First-principles data

Q: What does rev-vdW-DF2 give for TiSb$_2$Rh$_9$ in P$\bar{3}$m1?
A: The near-Fermi-level density of states (DOS, window half-width ≈ 0.4 eV) is 0.753 states/eV per atom.

Task: estimate the HSE06 result for Y2PdCuAl4 in Amm2.
Answer: near-Fermi-level density of states (DOS, window half-width ≈ 0.2 eV) 0.226 states/eV per atom

Task: estimate the PBEsol result for CoNi3In4 in Im-3m.
Answer: E$_f$ -0.07 eV per atom

Task: estimate the HSE06+D3 result for ZrS$_2$ in P6$_3$mc (-4.5% biaxial strain in the (0001) plane).
Answer: lowest zone-centre optic mode frequency (negative when imaginary) 17.02 1/cm

Task: estimate the MS-B86bl result for rutile IrO$_2$ (+3% uniaxial strain along [001]).
Answer: near-Fermi-level density of states (DOS, window half-width ≈ 0.2 eV) 0.493 states/eV per atom, total energy per atom referenced to zero strain 15.18 meV per atom and uniaxial stress (+ tensile, − compressive) 15.34 GPa

Task: estimate the mBJ result for NaZn$_2$AlTe$_4$ in I$\bar{4}$2m.
Answer: effective mass of electrons 0.21 mₑ

Q: What does PET-OMAD-S (machine-learned potential) give for Mg$_2$CdZn$_2$S$_5$ in I$\bar{4}$m2 (remark: without LO-TO splitting)?
A: The highest optical phonon frequency at Γ is 390 1/cm.

Task: estimate the PBEsol result for SnSi$_4$Ge$_2$C in Cm (-4.5% biaxial strain in the (001) plane).
Answer: mean biaxial stress (tension positive) -7.147 GPa

Task: estimate the PBEsol result for Ag$_2$HgCl$_2$Br$_2$ in C2.
Answer: lowest zone-centre optic mode frequency (negative when imaginary) 20.56 1/cm

Q: What does r²SCAN give for CaFeCoSiP in Imm2?
A: The cell volume per atom is 14.4 Å³/atom.

Task: estimate the HSE06 result for BaZnAg2Ga in I4mm.
Answer: cell volume per atom 24.0 Å³/atom

Q: What does M06-HF give for α-Bi$_2$SeO$_5$ in Aem2 (+4.5% biaxial strain in the (001) plane)?
A: The computed smallest direct gap is 10.58 eV.

Task: estimate the PBEsol result for LiNa2SbSeS3 in Cm (remark: without LO-TO splitting).
Answer: highest optical phonon frequency at Γ 377 1/cm

Task: estimate the rev-vdW-DF2 result for Zn$_3$InAlS$_6$ in R3m (remark: doubtful: it includes the strain energy of another functional's geometry).
Answer: E$_f$ -0.82 eV per atom

Q: What does optB88-vdW give for RbAcSeTe in R3m?
A: The cell volume per atom is 39.5 Å³/atom.

Task: estimate the HSE06 result for KNaTa$_2$O$_6$ in Fm$\bar{3}$m (-4.5% biaxial strain in the (001) plane).
Answer: D$_{calc}$ 7.463 g cm⁻³, mean nearest-neighbor separation 2.075 angstrom, shortest center-to-vertex distance in the Ta coordination polyhedron 1.893 angstrom, distance from tantalum to the furthest atom in its first coordination sphere 2.017 angstrom and out-of-plane strain ε$_⊥$ for the (001) orientation 1.752 %

Q: What does r²SCAN give for ZrTiGe in P$\bar{6}$2m?
A: The resistivity ρ at 300 K is 39.2 μΩ cm.

Q: What does vdW-DF give for ZrSn2S6 in R-3?
A: The E$_f$ is -0.85 eV per atom.

Task: estimate the PBEsol result for TaRhSn in F-43m (+4.5% biaxial strain in the (001) plane).
Answer: cell volume per atom 20.1 Å³/atom

Task: estimate the r2SCAN+D3(BJ) result for TlCl2Br in Cm (at 3 GPa).
Answer: cell volume per atom 25.9 Å³/atom

In experiments on unstrained NiCuSb2 (P-3m1), the volume is 18.26 Å³/atom (diffraction).
Task: estimate the HSEsol result for NiCuSb2 in P-3m1 (+1% biaxial strain in the (11-20) plane).
Answer: cell volume per atom 17.9 Å³/atom

Q: What does PET-MAD-S 1.6 (machine-learned potential) give for SrMgGaGe$_2$ in I$\bar{4}$m2?
A: The G$_{VRH}$ is 22.97 GPa, the E$_{Hill}$ is 59.84 GPa, the elastic constant C$_{11}$ is 90.98 GPa, the elastic constant C$_{12}$ is 21.38 GPa, the elastic constant C$_{13}$ is 35.28 GPa and the elastic constant C$_{33}$ is 89.47 GPa.

Task: estimate the mBEEF result for Ti2Ge in I4/mmm.
Answer: near-Fermi-level density of states (DOS, window half-width ≈ 0.2 eV) 0.655 states/eV per atom and average Fermi velocity 2.323 10⁵ m/s

Q: What does PBEsol give for In$_3$GaSbAs$_3$ in Amm2 (+3.6% biaxial strain in the (100) plane, other dimensions held)?
A: The total energy per atom referenced to zero strain is 26.99 meV per atom and the mean biaxial stress (tension positive) is 3.938 GPa.